Computed values

Q: What does r2SCAN+D3(BJ) give for ordered Cd₀.₄Zn₀.₆Se (I4̄m2) (+3.6% equibiaxial strain in (001), other strain components zero)?
A: The electron band mass is 0.10 m₀.

Q: What does MS2 give for AuSrO₂ (Cmmm)?
A: The DOS within ~0.2 eV of EF is 0.065 states/eV per atom.

Q: What does HSE06 hybrid DFT give for ordered LiTaSe₀.₅Te₁.₅ (P3m1) (external pressure of 4 GPa)?
A: The relative volume change is -5.590 %.

Task: estimate the HSEsol result for Pb₂IrCa (Cmcm) (+2% equibiaxial strain in (001), other strain components zero).
Answer: computed band gap 0.00 eV

Q: What does BLYP give for ordered Mg₀.₂₅Zn₀.₇₅Se₀.₂₅S₀.₂₅Te₀.₅ (Cm)?
A: The computed minimum vertical band gap is 1.393 eV.

Q: What does r2SCAN meta-GGA give for Nb4Ni3Rh (Pmmm)?
A: The mean atomic volume is 14.4 Å^3/atom.

Q: What does DFT (PBEsol) give for AuCu3-type Pd₃Sc?
A: The mass density is 9.861 g cm⁻³, the average nearest-neighbour interatomic distance is 2.789 angstrom, the unit-cell parameter a is 3.944 angstrom and the average of the 12 shortest interatomic distances from the Sc site is 2.789 angstrom.
As measured, it has a = 3.969 Å (diffraction).

Q: What does optB86b-vdW give for C₁₈H₁₆N₄O₂ (P1̄) (remark: doubtful)?
A: The electron band mass is 5.21 m₀.

Q: What does DFT (PBEsol) give for CoHgS₂ (R3̄m)?
A: The DOS within ~0.2 eV of EF is 0.526 states/eV per atom, the average Fermi velocity is 4.043 10⁵ m/s, the G_VRH is 22.82 GPa, the VRH-averaged elastic modulus E is 61.99 GPa, the elastic stiffness constant C11 is 130.2 GPa and the elastic stiffness constant C12 is 58.05 GPa.

Q: What does BLYP give for Fe₂Ta (Fd3̄m)?
A: The total magnetic moment per atom is 0.94 μB/atom.

Q: What does DFT-LDA give for Ti3C2O (C2/m)?
A: The DOS within ~0.4 eV of EF is 0.349 states/eV per atom.

Q: What does SevenNet-l3i5 (machine-learned potential) give for NaKRbAs (P6₃mc) (in the unit cell of RbKNaSb)?
A: The B0 is 10 GPa.

Q: What does GLLB-SC give for MoBaS₄ (I4₁/a) ((001) biaxial strain, ε = +2.4%)?
A: The computed minimum vertical band gap is 2.154 eV.

Task: estimate the HSE06 hybrid DFT result for Re2CrMn3 (R-3m).
Answer: computed band gap 0.00 eV

Q: What does HSE06 hybrid DFT give for CuUAs₂ (P4/nmm) (+1.5% equibiaxial strain in (001), other strain components zero)?
A: The total magnetic moment per atom is 0.55 μB/atom.
Experimentally, CuUAs2 (P4/nmm) has a net moment of 0.318 μB/atom (by magnetic measurements, on a single crystal).

Task: estimate the r2SCAN+D3(BJ)-ATM result for CaZnV2O7 (C2).
Answer: formation enthalpy -2.62 eV atom⁻¹

Task: estimate the r2SCAN+rVV10 result for Sn3Br4I2 (P-3m1).
Answer: computed band gap 2.08 eV

Task: estimate the r2SCAN+D3(BJ) result for C₅H₄N₂Se₂ (P2₁/m) (+2% equibiaxial strain in (010), other strain components zero).
Answer: strain energy per atom 1.792 meV/atom and average in-plane stress (σxx + σyy)/2 (tensile > 0) 1.064 GPa

Task: estimate the DFT (PBEsol) result for ZnCoHfSc (P4mm) (collinear AFM, moments changing sign from one (100) plane to the next).
Answer: computed band gap 0.00 eV

Task: estimate the r2SCAN meta-GGA result for Y₂Sb (P4/nmm).
Answer: DOS within ~0.2 eV of EF 0.740 states/eV per atom, G_VRH 40.36 GPa, VRH-averaged elastic modulus E 100.4 GPa, elastic stiffness constant C11 105.1 GPa, elastic stiffness constant C12 44.87 GPa and elastic stiffness constant C13 34.61 GPa

Q: What does HSE06 hybrid DFT give for TcCs₃O₄ (I4̄2m)?
A: The mean atomic volume is 24.8 Å^3/atom.

Task: estimate the HSE06 hybrid DFT result for SrAsH (R3m) (+1.5% biaxial strain in the (0001) plane).
Answer: mean atomic volume 22.8 Å^3/atom

Q: What does PBEsol+DMFT give for Zn₃Pt₁₂Cr (P4/mmm)?
A: The largest paramagnetic-state d-shell local moment at long times is 3.458 μB and the largest instantaneous d-electron local moment is 3.722 μB.

Q: What does HSE06 hybrid DFT give for Mo₂Na₈N₄SO₃ (P1)?
A: The computed band gap is 3.46 eV.

Task: estimate the DFT (PBEsol) result for NbAl₂B₄ (Immm).
Answer: formation enthalpy -0.28 eV atom⁻¹

Task: estimate the r2SCAN meta-GGA result for Ti3Ru4Sb (R-3m) (on the lattice of Sc3Ru4Sb).
Answer: DOS within ~0.2 eV of EF 1.094 states/eV per atom

Q: What does MACE-MPA-0+D3(BJ) (machine-learned potential) give for GaAlZn₄O₇ (P6₃/mmc)?
A: The formation enthalpy is -1.92 eV atom⁻¹.

Q: What does DFT (PBEsol) give for monoclinic KO₃Cl (remark: without LO-TO splitting)?
A: The highest-frequency Γ mode without LO–TO splitting is 936 cm^-1.
Experimentally, KO3Cl (P21/m) has a highest zone-centre phonon of 982 cm⁻¹ (Raman).

Q: What does HSE06 hybrid DFT give for Mg2ScVO6 (R3)?
A: The computed band gap is 3.85 eV.

Q: What does DFT (PBEsol) give for Cu2Co7Ni (P3m1) (at 20 GPa)?
A: The DOS within ~0.2 eV of EF is 0.799 states/eV per atom, the spin polarization around the Fermi energy is -58.69 % and the largest local spin magnetic moment μ_spin is 1.566 μB.

Q: What does r2SCAN meta-GGA give for ordered Mg₀.₂Zn₀.₈Se₀.₈Te₀.₂ (Imm2) ((001) biaxial strain, ε = -1.2%) (remark: doubtful)?
A: The hole effective mass (harmonic mean over directions) is 0.362 m₀.

Q: What does DFT (PBEsol) give for ScAgTeS (I2₁2₁2₁)?
A: The electron band mass is 0.66 m₀.